Computed values

Task: estimate the r2SCAN+rVV10 result for HgLi₂SiTe₄ [I4̄2m].
Answer: V/N 30 Å³ per atom

Q: What does r²SCAN give for Sb₄Ta₅ [I4/m]?
A: The V/N is 21 Å³ per atom.
As measured, it has a volume of 20.62 Å³/atom (293 K, diffraction).

Task: estimate the r²SCAN result for Ca₂Pt₃Si₄Zr [P4̄m2].
Answer: V/N 18 Å³ per atom

Task: estimate the r²SCAN result for Sc₈Y [I4/mmm].
Answer: V/N 26 Å³ per atom

Task: estimate the r²SCAN result for Cu₂NbNdO₈Sr₂ [I4/mcm].
Answer: V/N 13 Å³ per atom

Task: estimate the r²SCAN result for LaPPt₃ [I4mm].
Answer: V/N 18 Å³ per atom

Task: estimate the r²SCAN result for DyAu2In [Fm-3m].
Answer: V/N 21 Å³ per atom
In the lab, it shows a volume of 20.40 Å³/atom (diffraction).

Task: estimate the r2SCAN+rVV10 result for Ca3MgBr8 [R-3m].
Answer: V/N 31 Å³ per atom

Q: What does r²SCAN give for In₇PdSr₂ [P4̄m2]?
A: The V/N is 27 Å³ per atom.

Q: What does r²SCAN give for CaMg₄Sr [F4̄3m]?
A: The V/N is 30 Å³ per atom.

Task: estimate the r²SCAN result for FeSb₂Ti₄ [I4/mcm].
Answer: V/N 19 Å³ per atom

Q: What does r²SCAN give for BiSb₂Zr₂ [P4/mbm]?
A: The V/N is 25 Å³ per atom.

Task: estimate the r²SCAN result for Ba₅LaPt₄ [C2/m].
Answer: V/N 38 Å³ per atom

Task: estimate the r2SCAN+rVV10 result for As₃ScSr₃ [Pnma].
Answer: V/N 29 Å³ per atom

Q: What does r²SCAN give for Pd3CuZn12 [P4/mmm]?
A: The V/N is 14 Å³ per atom.

Task: estimate the r2SCAN+U+rVV10 result for Rb2V3Cl8 [C2/m].
Answer: V/N 27 Å³ per atom

Task: estimate the r2SCAN+rVV10 result for TlPuS2 [P63/mmc].
Answer: V/N 27 Å³ per atom

Q: What does r²SCAN give for Si₂Sr₃ [P4/mbm]?
A: The V/N is 32 Å³ per atom.

Task: estimate the r²SCAN result for CuMg₂Ni₂Sc₅ [P4/mbm].
Answer: V/N 19 Å³ per atom

Q: What does r²SCAN give for Ba2Ca3Au2 [C2/m]?
A: The V/N is 37 Å³ per atom.

Task: estimate the r²SCAN result for F₇KPb₂Rb₂ [C2/m].
Answer: V/N 21 Å³ per atom

Task: estimate the r²SCAN result for MnMoV₂ [P4/mmm].
Answer: V/N 14 Å³ per atom

Q: What does r²SCAN give for CaYON [P4/mmm]?
A: The V/N is 14 Å³ per atom.

Task: estimate the r²SCAN result for In₃MnNa₃S₈ [R3̄m].
Answer: V/N 22 Å³ per atom

Task: estimate the r²SCAN result for Na₂S₄SrU [I4̄m2].
Answer: V/N 25 Å³ per atom

Q: What does r2SCAN+rVV10 give for BrF₂HgRb [P2₁/m]?
A: The V/N is 24 Å³ per atom.

Q: What does r²SCAN give for Ag₂AuCa₂ [C2/m]?
A: The V/N is 24 Å³ per atom.

Q: What does r2SCAN+U give for Ce₂Cl₆K [C2/c]?
A: The V/N is 33 Å³ per atom.

Task: estimate the r2SCAN+U result for CoAs2O6 [P-31m].
Answer: V/N 10 Å³ per atom

Q: What does r²SCAN give for Pd₂Sn₃Sr [C2/m]?
A: The V/N is 24 Å³ per atom.

Task: estimate the r2SCAN+U result for Ni5(SeO3)4Cl2 [P-1].
Answer: V/N 14 Å³ per atom

Q: What does r²SCAN give for GePtTb [Pnma]?
A: The V/N is 19 Å³ per atom.
When GePtTb (Pnma) is measured, the volume is 18.98 Å³/atom (diffraction).